Simulation summary

| Formula | Symmetry | Case | Theory | Remark | Result | experimental value |
|---|---|---|---|---|---|---|
| RuSn2 | I4/mcm | W substituting for Sn, 6.25% W | DFT (r2SCAN) | - | density of states within about 0.4 eV of the Fermi level 0.548 states/eV per atom | - |
| CaSrSi | F-43m | - | MACE-MPA-0 (machine-learned potential) | - | shear modulus (Hill average) 22.52 GPa; Young's modulus (Hill average) 55.24 GPa; elastic constant C11 73.02 GPa; elastic constant C12 14.00 GPa; elastic constant C44 18.77 GPa; Poisson's ratio (Hill average) 0.227 | - |
| Ga2GeS | I-42d | - | DFT (PBEsol) | - | mean electron effective mass 0.05 m_e | - |
| CrNa2O4(100) | I-42m | 13.8 Å thick film | DFT (LDA) | - | electron affinity 4.25 eV | - |
| hexagonal perovskite Nb4Ba5O15 | - | point defect Au_Nb (6-fold site), 1-in-4 replacement | DD-r²SCANH | - | theoretical widest gap near the Fermi level 3.740 eV; theoretical gap between filled and empty levels 3.740 eV | undoped Nb4Ba5O15 (layered perovskite, P-3m1): band gap = 3.85 eV |
| ordered In0.25Al0.75As0.75Sb0.25 | C2 | point defect Va_As (q = 0) (next to 2 Al and 2 In), relative to the pure elements, supercell of 48 atoms | r²SCAN+rVV10 | doubtful: it includes the strain energy of another functional's geometry | formation energy 3.42 eV | - |
| Co3V | Pm-3m | point defect Au_V, 1-in-8 replacement | hybrid DFT (HSE06) | - | substitution energy 3.74 eV | - |
| AlGaInSb3 | Amm2 | point defect Si_Al, 1-in-4 replacement | DFT (PBEsol) | - | substitution energy 0.62 eV | - |
| Ni4SrO8 | R-3m | - | DFT (PBEsol) | doubtful: the cell is unstable against strain in DFT | elastic constant C11 143.5 GPa; elastic constant C12 159.8 GPa; elastic constant C13 37.80 GPa; elastic constant C33 117.8 GPa; elastic constant C44 6.88 GPa | - |
| SnCuBaSb | P21/m | point defect Va_Ba (q = 0), 32 atoms/cell | DFT (PBEsol) | - | density of states within about 0.4 eV of the Fermi level 0.408 states/eV per atom | - |
| TeS2 | C2 | 2D sheet, 4L | DFT (LDA) | - | ionization energy 5.68 eV | - |
| Pu2O2S | P-3m1 | (10-11) surface, 8.8 Å film | DFT (PBEsol) | - | surface energy 1.36 J/m2 | - |
| Bi2TlCl7 | P-1 | point defect Va_Cl (q = 0) (site 5 of 7), relative to the pure elements, supercell of 40 atoms | DFT (r2SCAN) | doubtful: it includes the strain energy of another functional's geometry | formation energy 2.89 eV | - |
| GaZnBa | Pnma | - | DFT (PBEsol) | - | bulk modulus 37 GPa | - |
| ordered AlP0.5As0.5 | C2/m | point defect Va_P (q = 0), relative to the pure elements, supercell of 32 atoms | OFR2 | doubtful: it includes the strain energy of another functional's geometry | formation energy 1.87 eV | - |
| WZrBaN4(110) | P21/m | 8.0 Å thick film | HSE12s | doubtful: the cells may differ in a second way, such as a distortion that only some of them made, so their differences needn't come from the stated change | theoretical smallest direct gap 2.868 eV | - |
| Ru5Rh2Al7 | P2/m | Cu substituting for Rh, 1 in 4 | hybrid DFT (HSE06) | doubtful: it includes the strain energy of another functional's geometry | substitution energy 1.28 eV | - |
| Sn2InTe4(110) | I-42d | 7.4 Å thick film | DFT (PBEsol) | - | surface energy 0.28 J/m2 | - |
| AuCu2SiS4 | I-42m | (100) surface, 13.4 Å film | hybrid DFT (HSE06) | - | work function 6.55 eV | - |
| Al3RhCa2(10-10) | P63/mmc | 4.8 Å thick film | HSE12s | doubtful: it includes the strain energy of another functional's geometry | surface energy 0.95 J/m2 | - |
| In5PdDy3 | P-62m | - | hybrid DFT (HSE06) | - | net magnetic moment 1.72 μB/atom | - |
| L12 Rh3Ti | - | - | rVV10 | - | density of states within about 0.4 eV of the Fermi level 0.898 states/eV per atom | - |
| Al7Ag2La2Sr | C2/m | point defect Va_Ag (q = 0), relative to the pure elements, supercell of 36 atoms | DFT (r2SCAN) | - | formation energy 1.03 eV | - |
| cristobalite SiO2 | P41212 | - | HISS | - | theoretical smallest direct gap 8.561 eV | SiO2 (P42/mnm): optical gap = 8.75 eV (single crystal, 290 K, optical absorption threshold) |